compound & symmetry & system & functional & remark & result & experiment \\
\hline
tetragonal BaC2 & I4/mmm & - & GGA-PBE & - & E$_f$ 0.0 eV atom⁻¹ & formation enthalpy -18 kcal/mol (298 K) \\
NiCu$_5$O$_8$ & R$\bar{3}$m & - & GGA-PBE & - & degree of spin polarisation around E$_F$ 9.50 %; maximum spin magnetic moment on a single atom 0.523 μB & - \\
BiSn & I$\bar{4}$m2 & (100) in-plane biaxial strain of +1.2% & GGA-PBEsol & - & density of states N(E) averaged over approximately E$_F$ ± 0.2 eV 0.545 states/eV per atom; ⟨v$_F$⟩ 11.08 10⁵ m/s; strain energy 0.940 meV atom⁻¹; average in-plane stress (tensile positive) 0.180 GPa & - \\
ordered PbHf$_{0.5}$Ti$_{0.5}$O$_3$ & Fm$\bar{3}$m & biaxially strained by +2% in the (001) plane, cell otherwise fixed & r²SCAN & doubtful & electron band mass 0.94 m0 & - \\
Sn$_3$La$_5$ & P6$_3$/mcm & - & r²SCAN & - & density of states N(E) averaged over approximately E$_F$ ± 0.4 eV 0.891 states/eV per atom & - \\
PtCoB2 & P21/m & - & GGA-PBE & - & E$_f$ -0.1 eV atom⁻¹ & - \\
hcp silver & - & biaxially strained by -3% in the (0001) plane, cell otherwise fixed & DFT-LDA & - & mean nearest-neighbor separation 2.749 Å; shortest Ag–neighbor distance in the first coordination shell 2.749 Å; maximum first-shell bond length around silver 2.807 Å & - \\
HgCd3S2Se2 & P3m1 & - & r²SCAN & - & cell parameter a 4.263 Å; lattice parameter c 13.89 Å; crystal density 5.771 g/cc; mean nearest-neighbor separation 2.592 Å; shortest Se–neighbor distance in the first coordination shell 2.634 Å; maximum first-shell bond length around selenium 2.664 Å & - \\
BaTiO3 & Pm-3m & on the lattice of BaSnO3 & PET-OMat-S (machine-learned potential) & - & G$_{VRH}$ 72.47 GPa; VRH Young's modulus 172.6 GPa; elastic modulus C$_{11}$ 156.3 GPa; elastic modulus C$_{12}$ 61.40 GPa; elastic modulus C$_{44}$ 96.27 GPa; polycrystalline Poisson's ratio ν (Hill average) 0.191 & unstrained BaTiO3 (P4mm): Poisson's ratio 0.3 (ceramic, poled, 5.55 g/cm3); unstrained BaTiO3 (cubic, Pm-3m): Young's modulus 120 GPa (ceramic, above Tc), C11 214 GPa, C12 140 GPa, C44 119 GPa; unstrained BaTiO3 (tetragonal, P4mm): shear modulus 67 GPa (polycrystal, 293 K, isotropic average from single-crystal data) \\
AlTa$_6$Sb & Pm$\bar{3}$ & - & WC & - & density of states N(E) averaged over approximately E$_F$ ± 0.2 eV 1.180 states/eV per atom & - \\
rock-salt tantalum carbide & Fm$\bar{3}$m & under 3 GPa pressure & GGA-PBEsol & - & B$_0$ 359 GPa & TaC (Fm-3m) at ambient pressure: bulk modulus 344 GPa (room-temperature experiment of Brown et al. 1966) \\
ordered KTa$_{0.5}$Nb$_{0.5}$O$_3$ & Pm & biaxially strained by -4.5% in the (001) plane, cell otherwise fixed & HSE06@PBE & - & calculated E$_g$^dir 4.497 eV & - \\
ordered CsCd$_{0.5}$Hg$_{0.5}$Cl$_3$ & Fm$\bar{3}$m & - & HSE06@PBE & - & calculated E$_g$ 1.7 eV & - \\
L10 ZnPt & - & (001) in-plane biaxial strain of +2% & GGA-PBE & - & atomic volume 15 Å^3/atom & unstrained ZnPt (P4/mmm): volume 14.40 Å³/atom (diffraction) \\
MgSe2O5 & C2/c & -1.2% uniaxial strain along [001] & GGA-PBEsol & - & calculated E$_g$^dir 3.475 eV & - \\
CaCo2O4 & Pnma & -0.5% uniaxial strain along [100] & r²SCAN & - & maximum first-shell bond length around calcium 2.410 Å; avg. transverse strain ε$_T$ 0.111 % & - \\
Al$_3$As$_2$Sb & P3m1 & - & SevenNet-l3i5 (machine-learned potential) & - & E$_f$ -0.4 eV atom⁻¹ & - \\
Co$_8$CrYSi$_4$ & I4/mcm & - & GGA-PBE & - & magnetization M 0.4 μ_B/atom & - \\
Na2CO3 & C2/m & -1.5% biaxial strain in the (001) plane & GGA-PBE & - & calculated E$_g$^dir 3.926 eV & - \\
MnCd$_2$SeTe$_2$ & Imm2 & (001) in-plane biaxial strain of -1% & r²SCAN & - & maximum spin magnetic moment on a single atom 4.294 μB & - \\
Ge2SiN4 & R3m & +4.5% biaxial strain in the (11-20) plane & PET-OMAD-S (machine-learned potential) & - & strain energy 65.86 meV atom⁻¹; average in-plane stress (tensile positive) 23.17 GPa & - \\
4H-Au & P63/mmc & - & GGA-PBEsol & doubtful & ⟨v$_F$⟩ 12.93 10⁵ m/s & - \\
ordered Hf$_{0.5}$Zr$_{0.5}$O$_2$ & P$\bar{4}$m2 & (001) in-plane biaxial strain of +1% & SevenNet-0+D3(BJ) (machine-learned potential) & - & strain energy 3.719 meV atom⁻¹; average in-plane stress (tensile positive) 5.279 GPa & - \\
ordered InSe$_{0.5}$S$_{0.5}$ & R3m & - & PBE+D3(BJ) & - & lowest zone-centre optic mode frequency (negative when imaginary) 41.62 cm-1 & - \\
BiTaSc$_2$O$_8$ & I$\bar{4}$ & - & GGA-PBEsol & - & electron band mass 1.15 m0 & - \\
NiPdSi & P3m1 & +1.5% [1$\bar{1}$00] uniaxial strain, lateral dimensions fixed & SevenNet-l3i5 (machine-learned potential) & - & strain energy 2.097 meV atom⁻¹; uniaxial tensile stress (negative in compression) 3.311 GPa & - \\
CdHg2Se2Te & Imm2 & - & GGA-PBEsol & - & density of states N(E) averaged over approximately E$_F$ ± 0.2 eV 0.476 states/eV per atom & - \\
silica & Pna2$_1$ & +0.8% axial strain in the [001] direction & non-SCC DFTB (tight binding) & - & lowest zone-centre optic mode frequency (negative when imaginary) 93.31 cm-1 & - \\
MgZnSe2 & R3m & -0.75% biaxial strain in the (0001) plane & DFT-LDA & - & perpendicular strain ε$_⊥$ along the (0001) normal 0.561 % & - \\
carbon dioxide & P6$_2$22 & - & PET-OMat-S (machine-learned potential) & - & structural energy difference relative to the P41212 form 229.7 meV atom⁻¹ & - \\
sinoite (disilicon dinitride oxide) & - & under 5 GPa pressure & GLLB-SC & - & calculated E$_g$ 8.3 eV & - \\
AlSc$_2$N$_3$ & I4/mmm & (110) in-plane biaxial strain of +2.4% & GGA-PBE & - & strain energy 14.38 meV atom⁻¹; average in-plane stress (tensile positive) 8.686 GPa & - \\